Simulation summary

Formula & Symmetry & Case & Theory & Atomic volume [Å³/atom] & expt. \\
\hline
Nd3CoGaS7 & P63 & - & DFT (PBE) & 22 & - \\
Ge$_2$Au$_2$Te$_5$ & P3m1 & - & rVV10 & 27 & - \\
HfZr$_3$O$_8$ & I-42m & - & DFT (PBE) & 11 & - \\
cadmium selenide & Fm-3m & started as rocksalt & DFT-LDA & 21 & CdSe (P63mc): volume 28.05 Å³/atom (diffraction) \\
Pb3Si & P3m1 & - & DFT (PBEsol) & 35 & - \\
Hf$_2$TiC$_3$ & P-3m1 & - & PET-OMAD-S (machine-learned potential) & 11 & - \\
WPF & P-6m2 & at 2 GPa & DFT-LDA & 14 & - \\
zinc tin nitride & R3m & - & PET-MAD-S 1.6+D3(BJ) (machine-learned potential) & 13 & - \\